1. WB2 (R-3m): r2SCAN N(E) within ~0.2 eV of E_F 0.288 states/eV per atom
2. CuPtO3 (Cmmm): r2SCAN-L N(E) within ~0.2 eV of E_F 0.524 states/eV per atom
3. Lu4SeS3 (Cmmm), on the lattice of Sc4SeS3: optPBE-vdW N(E) within ~0.2 eV of E_F 0.332 states/eV per atom
4. Li3MgO (Pm-3m): HSE06 N(E) within ~0.2 eV of E_F 0.399 states/eV per atom, G_VRH 13.73 GPa, E_Hill 36.80 GPa, elastic modulus C11 51.65 GPa, elastic modulus C12 31.63 GPa, elastic modulus C44 16.97 GPa
5. rhombohedral TiTaCo3Ni (R3m, no. 160): r2SCAN (remark: doubtful) N(E) within ~0.2 eV of E_F 1.047 states/eV per atom, spin polarization around the Fermi energy -20.85 %, maximum spin magnetic moment on a single atom 1.501 Bohr magnetons
6. tetragonal HfPd2In (P4/mmm, no. 123), +0.75% uniaxial strain along [100]: LDA (VWN) N(E) within ~0.2 eV of E_F 0.520 states/eV per atom, Fermi velocity averaged over the Fermi surface 4.060 10⁵ m/s
7. orthorhombic Mn2B3 (Cmcm, no. 63), spins ferromagnetic: HSE12s N(E) within ~0.2 eV of E_F 0.209 states/eV per atom, spin polarization around the Fermi energy -9.07 %, maximum spin magnetic moment on a single atom 3.448 Bohr magnetons
8. trigonal Fe5Si (P-3m1, no. 164): r2SCAN N(E) within ~0.2 eV of E_F 0.638 states/eV per atom, spin polarization around the Fermi energy -45.94 %, maximum spin magnetic moment on a single atom 2.671 Bohr magnetons
9. AlB2-type CrB2 (P6/mmm, no. 191): r2SCAN+rVV10 N(E) within ~0.2 eV of E_F 0.396 states/eV per atom, Fermi velocity averaged over the Fermi surface 3.192 10⁵ m/s, spin polarization around the Fermi energy 69.52 %, maximum spin magnetic moment on a single atom 2.158 Bohr magnetons [measured: ordered moment = 0.5 μB (hexagonal C32 (AlB2-type), single crystal, for Cr, neutron scattering)]
10. rhombohedral TiNbN2 (R-3m, no. 166), on the lattice of TiVN2: r2SCAN N(E) within ~0.2 eV of E_F 0.355 states/eV per atom, Fermi velocity averaged over the Fermi surface 8.183 10⁵ m/s
11. cubic RhPtAl2 (Fm-3m, no. 225), on the lattice of RhNiAl2: r2SCAN N(E) within ~0.2 eV of E_F 0.583 states/eV per atom, Fermi velocity averaged over the Fermi surface 5.168 10⁵ m/s, elastic modulus C11 267.5 GPa, elastic modulus C12 335.7 GPa, elastic modulus C44 150.6 GPa
12. tetragonal Mo2B (I4/mcm), -1.5% biaxial strain in the (100) plane: r2SCAN (remark: doubtful: the k-mesh, or the interpolation on it, may be too coarse) N(E) within ~0.2 eV of E_F 0.651 states/eV per atom
13. Hg2Cd2S2TeSe (P4/mmm): r2SCAN+D3(BJ) N(E) within ~0.2 eV of E_F 0.262 states/eV per atom
14. tetragonal WRuCu (I4mm, no. 107), +2% biaxial strain in the (110) plane: vdW-DF-C09 N(E) within ~0.2 eV of E_F 0.942 states/eV per atom, Fermi velocity averaged over the Fermi surface 2.123 10⁵ m/s
15. YPo (P63/mmc): rev-vdW-DF2 N(E) within ~0.2 eV of E_F 0.743 states/eV per atom, G_VRH 23.80 GPa, E_Hill 62.36 GPa, elastic modulus C11 78.39 GPa, elastic modulus C12 38.34 GPa, elastic modulus C13 43.16 GPa
16. UFeGa5 (P4/mmm), +1% uniaxial strain along [110]: r2SCAN (remark: doubtful) N(E) within ~0.2 eV of E_F 0.521 states/eV per atom, spin polarization around the Fermi energy 8.84 %, maximum spin magnetic moment on a single atom 2.115 Bohr magnetons
17. tetragonal HfRh4In2Si (P4/mmm, no. 123), -2% biaxial strain in the (001) plane: r2SCAN N(E) within ~0.2 eV of E_F 0.397 states/eV per atom, mean in-plane normal stress in the tension-positive convention -4.367 GPa
18. tetragonal Zr4TaC5 (I4/m, no. 87): r2SCAN N(E) within ~0.2 eV of E_F 0.180 states/eV per atom, G_VRH 191.7 GPa, E_Hill 458.8 GPa, elastic modulus C11 519.2 GPa, elastic modulus C12 123.4 GPa, elastic modulus C13 114.5 GPa
19. tetragonal Zr2Ta5 (I4/mmm, no. 139), on the lattice of Ti2Ta5: r2SCAN N(E) within ~0.2 eV of E_F 1.296 states/eV per atom
20. Li (Im-3m): HSE03 N(E) within ~0.2 eV of E_F 0.422 states/eV per atom, Fermi velocity averaged over the Fermi surface 9.593 10⁵ m/s
21. NbRu5Al4 (P4/mmm): TM N(E) within ~0.2 eV of E_F 0.617 states/eV per atom
22. tetragonal Ti4NbGa3 (I4/mmm, no. 139): HSE06 N(E) within ~0.2 eV of E_F 0.300 states/eV per atom
23. tetragonal Cu2AuSn (P4/mmm, no. 123): r2SCAN N(E) within ~0.2 eV of E_F 0.285 states/eV per atom
24. tetragonal MnGe2 (I4/mmm, no. 139): PBEsol+SOC N(E) within ~0.2 eV of E_F 0.398 states/eV per atom, maximum spin magnetic moment on a single atom 1.134 Bohr magnetons, magnitude of the largest atomic orbital magnetic moment 0.011 Bohr magnetons
25. trigonal Zr2O (P-3m1, no. 164), on the lattice of Ti2O: WC N(E) within ~0.2 eV of E_F 0.557 states/eV per atom, Fermi velocity averaged over the Fermi surface 3.867 10⁵ m/s
26. rhombohedral GeSn6C (R3m, no. 160): PBEsol N(E) within ~0.2 eV of E_F 0.329 states/eV per atom
27. tetragonal LaCoGe3 (I4mm, no. 107): LDA N(E) within ~0.2 eV of E_F 0.366 states/eV per atom
28. orthorhombic Fe4Co2PdNi (Amm2, no. 38): HSE06 N(E) within ~0.2 eV of E_F 0.332 states/eV per atom, spin polarization around the Fermi energy -32.91 %, maximum spin magnetic moment on a single atom 3.331 Bohr magnetons
29. monoclinic Al3S4 (C2/m, no. 12): r2SCAN+D4 N(E) within ~0.2 eV of E_F 0.162 states/eV per atom
30. tetragonal HfCuSiAs (P4/nmm, no. 129): HSE06 N(E) within ~0.2 eV of E_F 0.091 states/eV per atom
31. TaPd5Si (P4/mmm): r2SCAN N(E) within ~0.2 eV of E_F 0.685 states/eV per atom, G_VRH 55.50 GPa, E_Hill 152.6 GPa, elastic modulus C11 254.9 GPa, elastic modulus C12 195.4 GPa, elastic modulus C13 158.8 GPa
32. orthorhombic Mg2ZnTe3 (Immm, no. 71): AM05 N(E) within ~0.2 eV of E_F 0.293 states/eV per atom